Formula, Space group, System, Functional, Remark, Result, experiment
TiCrIr6, P4/mmm, -, PET-OMat-S (machine-learned potential), -, G_VRH 192.8 GPa; Young's modulus (Voigt–Reuss–Hill average) 474.6 GPa; C11 573.4 GPa; C12 100.3 GPa; C13 204.5 GPa; C33 474.9 GPa, -
AlP, P-6m2, -, HSE, doubtful: it includes the strain energy of another functional's geometry, E_form -0.13 eV/atom, AlP (F-43m): formation enthalpy -160 kJ/mol
Sc2C, R-3m, -, MS2, -, density of states within about 0.2 eV of the Fermi energy 0.439 states/eV per atom; mean Fermi speed 1.561 10⁵ m/s, -
Ta2NbWS6, R3, -, PET-OMAD-S (machine-learned potential), -, average volume per atom 17.0 Å^3/atom, -
MgTe2, I4/mcm, -, LDA, -, theoretical VBM–CBM gap 0.00 eV, -
LaGaAl, Amm2, -, rVV10, -, density of states within about 0.4 eV of the Fermi energy 0.662 states/eV per atom, -
ZrHfO4, I41/a, -, PET-OMAD-S (machine-learned potential), -, G_VRH 76.66 GPa; Young's modulus (Voigt–Reuss–Hill average) 201.7 GPa; C11 458.4 GPa; C12 120.5 GPa; C13 61.08 GPa; C33 293.4 GPa, -
GaAl2N3, P3m1, +2% (0001) biaxial strain, HSE, -, theoretical VBM–CBM gap 4.15 eV, "GaAl2N3 (alloy, P63mc): band gap 4.87 eV (film, optical transmittance and reflectance)"
Li2TlI3, P-4m2, at 4 GPa, BEEF-vdW, -, average volume per atom 30.3 Å^3/atom, -
W2Nb3C5, P-6m2, -, WC, -, density of states within about 0.2 eV of the Fermi energy 0.543 states/eV per atom, -
VNO2F6, Cmmm, external pressure of 2 GPa, rVV10, doubtful: it relaxed to a cell whose proportions differ from the given one's by over 8%; without LO-TO splitting, highest Γ-point phonon frequency 2324 cm⁻¹, -
hcp Al, -, applied [1-100]–[0001] shear of +1.2%, r²SCAN, -, minimum optical phonon frequency ω_min at the Γ point (imaginary modes negative) 162.4 cm⁻¹, -
Sr2AlNbO6, Fm-3m, +0.8% uniaxial strain along [110], r²SCAN+D3(BJ)-ATM, -, minimum optical phonon frequency ω_min at the Γ point (imaginary modes negative) 28.02 cm⁻¹; one-third of the trace of the high-frequency dielectric tensor 4.238; n∞ (orientational average) 2.058, -
FrInS2, C2/c, -, r²SCAN, -, minimum optical phonon frequency ω_min at the Γ point (imaginary modes negative) 13.99 cm⁻¹; one-third of the trace of the high-frequency dielectric tensor 3.664; n∞ (orientational average) 1.914, -
PtNi2, Cmcm, -, r²SCAN, -, average volume per atom 12.3 Å^3/atom, -
ordered AuPTe0.5Se1.5, P1, -, vdW-DF-cx, -, density of states within about 0.2 eV of the Fermi energy 0.255 states/eV per atom, -
TiRu3C, Pm-3m, -, HSE, without LO-TO splitting, highest Γ-point phonon frequency 586 cm⁻¹, -
Mg2Cd5Se2Te5, R3m, -, SevenNet-0 (machine-learned potential), -, minimum optical phonon frequency ω_min at the Γ point (imaginary modes negative) 16.48 cm⁻¹, -
PbCdSe2, R-3m, "+2% strain along the [0001] axis, no transverse cell relaxation", r²SCAN, -, strain energy per atom 2.524 meV/atom; uniaxial stress (tension positive) 1.725 GPa, -
MgZn3Te4, Pmm2, -, r²SCAN, -, E_form -0.68 eV/atom, -
MgCd4O5, I4/m, -, N12, -, theoretical VBM–CBM gap 0.19 eV, -
SrPb5S6, C2/m, external pressure of 1.5 GPa, PET-OMAD-S (machine-learned potential), -, average volume per atom 25.3 Å^3/atom, -
ordered Ti0.5Zr0.5Zn, Fm-3m, same cell size and shape as HfZrZn2, PBEsol+DMFT, -, maximum long-time d-shell magnetic moment in the paramagnetic phase 0.303 μ_B; maximum instantaneous local moment of a d shell 1.764 μ_B; ratio of the quasiparticle effective mass to the band mass 1.234, -
LiK2BiBr6, R3, -, PET-MAD-S 1.6 (machine-learned potential), without LO-TO splitting, highest Γ-point phonon frequency 209 cm⁻¹, -
ScRhAu2, P4/mmm, +3% [110] uniaxial strain, r²SCAN, -, minimum optical phonon frequency ω_min at the Γ point (imaginary modes negative) 93.51 cm⁻¹, -
Ga2STe2, Imm2, -, HSE12, -, theoretical VBM–CBM gap 2.65 eV, -
CsH2SI, Pmma, same cell size and shape as RbH2SI, r²SCAN, without LO-TO splitting, highest Γ-point phonon frequency 2503 cm⁻¹, -
NbCoCuAl, F-43m, -, PET-OMAD-S (machine-learned potential), -, G_VRH 43.63 GPa; Young's modulus (Voigt–Reuss–Hill average) 120.8 GPa; C11 208.4 GPa; C12 158.2 GPa; C44 63.13 GPa; ν (Hill average) 0.385, -
AuGeTe4, C2/m, -1.2% (010) biaxial strain, MACE-MPA-0 (machine-learned potential), without LO-TO splitting, highest Γ-point phonon frequency 145 cm⁻¹, -
Ba2SrGa2AsP3, Cm, -, r²SCAN50+SOC, -, theoretical VBM–CBM gap 2.65 eV, -
hexagonal Co3N, -, -0.75% (11-20) biaxial strain, PET-OMat-S (machine-learned potential), without LO-TO splitting, highest Γ-point phonon frequency 557 cm⁻¹, -
CuInGa4S8, P-42m, -, r²SCAN, -, E_form -0.78 eV/atom, -